[hybrid DFT (HSE06)] In2Al4As3Sb3 (No. 156), neutral point defect v_In (next to 4 As), 48-atom simulation cell (remark: doubtful: the moment doesn't fit the electron count, so bands are partly filled on this k-mesh): calculated widest gap near the Fermi level = 0.495 eV, calculated gap between filled and empty levels = 0.000 eV, net spin moment of the cell = 2 μB, largest spin moment on one atom = 0.325 μB
[HSE03] In3P2As (No. 25): calculated widest gap near the Fermi level = 0.836 eV, calculated gap between filled and empty levels = 0.836 eV
[hybrid DFT (HSE06)] BPSe4 (No. 82), neutral point defect P_i, 30-atom simulation cell (remark: doubtful: the run may have ended in a false, metastable or unconverged electronic or spin state): calculated widest gap near the Fermi level = 1.510 eV, calculated gap between filled and empty levels = 0.000 eV, net spin moment of the cell = 0.000 μB, largest spin moment on one atom = 0.000 μB
[vdW-DF3-opt2] HgZn3Te4 (Pmn21), Bi substituting for Hg, 1 in 4: calculated widest gap near the Fermi level = 0.657 eV, calculated gap between filled and empty levels = 0.000 eV
[DD-RSH-CAM] FrNiBr3 (No. 194), neutral point defect v_Br, 30-atom simulation cell: calculated widest gap near the Fermi level = 3.797 eV, calculated gap between filled and empty levels = 1.900 eV, net spin moment of the cell = 11 μB, largest spin moment on one atom = 1.833 μB
[hybrid DFT (HSE06)] K3Ta2NbO9 (No. 65): calculated widest gap near the Fermi level = 3.288 eV, calculated gap between filled and empty levels = 3.288 eV
[DFT (r2SCAN)] MgCd7S4Se4 (P1), neutral Mg interstitial, 32-atom cell: calculated widest gap near the Fermi level = 1.029 eV, calculated gap between filled and empty levels = 0.279 eV
[DFT (r2SCAN)] ZnN2O6 (No. 205), point defect Si_N, site fraction 1/8: calculated widest gap near the Fermi level = 3.391 eV, calculated gap between filled and empty levels = 0.000 eV
[hybrid DFT (HSE06)] HfTi3O8 (No. 8), point defect Sb_Ti (site 2 of 3), site fraction 1/9: calculated widest gap near the Fermi level = 3.859 eV, calculated gap between filled and empty levels = 0.090 eV, net spin moment of the cell = 1 μB, largest spin moment on one atom = 0.186 μB
[GW (G0W0 from r2SCAN)] MgZn6O7 (No. 8): calculated widest gap near the Fermi level = 2.649 eV, calculated gap between filled and empty levels = 2.649 eV
[DD-r2SCANH] NaSrCuF6 (No. 149) (remark: doubtful): calculated widest gap near the Fermi level = 7.563 eV
[DFT (PBEsol)] Zn3V2O8 (No. 64), point defect As_O (4-fold site), site fraction 1/16 (remark: doubtful: the moment doesn't fit the electron count, so bands are partly filled on this k-mesh): calculated widest gap near the Fermi level = 1.010 eV, calculated gap between filled and empty levels = 0.000 eV [lab value: undoped Zn3V2O8 (Cmce): band gap = 2.96 eV (powder, UV-vis absorption edge with integrating sphere)]
[DFT (r2SCAN)] chalcopyrite-type CuPN2, point defect Pd_Cu, site fraction 1/16 (remark: doubtful): calculated widest gap near the Fermi level = 1.516 eV
[r2SCAN+rVV10] Cu2MnSiSe4 (Pmn21), Bi substituting for Si, 1 in 4: calculated widest gap near the Fermi level = 0.817 eV, calculated gap between filled and empty levels = 0.000 eV
[DFT (LDA)] BeSe (P4/nmm), Sb substituting for Se, 1 in 16: calculated widest gap near the Fermi level = 1.874 eV, calculated gap between filled and empty levels = 0.000 eV [lab value: undoped BeSe (adamantine, F-43m): band gap = 4.3 eV (300 K)]
[hybrid DFT (HSE06)] CaSnO3 (No. 148), point defect Si_Sn, site fraction 1/8: calculated widest gap near the Fermi level = 4.756 eV, calculated gap between filled and empty levels = 4.756 eV [lab value: undoped CaSnO3 (R-3): band gap = 4.4 eV (powder, optical absorption)]